DFT results

Compound & Symmetry & Case & measured & Theory & Result \\
\hline
alpha-Cu3V2O8 & P-1 & - & bulk modulus 52 GPa (high-pressure synchrotron X-ray diffraction) & r²SCAN+U & K$_0$ 78 GPa \\
B1 C1 Ce1 Cs1 O6 & P2/c, no. 13 & - & - & r²SCAN+rVV10 & computed electronic band gap 1.55 eV \\
Sc2 Sn1 & P4/nmm, no. 129 & - & - & DFT-r2SCAN & K$_0$ 72 GPa \\
C1 Ir2 Mn4 Zn2 & P4/mmm, no. 123 & - & - & r²SCAN with spin-orbit coupling, self-consistent & magnetic anisotropy constant K (r²SCAN, self-consistent) -6.16 MJ/m³; magnetocrystalline anisotropy energy (MAE) per magnetic atom from self-consistent r²SCAN calculations -1.121 meV \\
NiPd6Sn & Fm-3m & - & - & DFT-PBEsol & cell volume per atom 14.7 Å^3/atom \\
Cu1 Li1 Si1 Te4 Tl2 & Ima2, no. 46 & - & - & r²SCAN+rVV10 & mass density 6.37 g/cc; decomposition energy (negative if stable) 42 meV per atom; cohesive energy (E$_{coh}$) 3.14 eV per atom \\
Cr3Si-type Nb$_3$Al & - & without spin polarization & Nb3Al (Pm-3n): density 7.272 g/cm³ (X-ray) & DFT-r2SCAN & mass density 7.29 g/cc; cohesive energy (E$_{coh}$) 5.95 eV per atom; Fermi-level density of states 1.647 per eV per atom \\
VPdGe & Pnma & - & - & DFT-r2SCAN & mass density 8.40 g/cc; cohesive energy (E$_{coh}$) 4.64 eV per atom; Fermi-level density of states 0.165 per eV per atom \\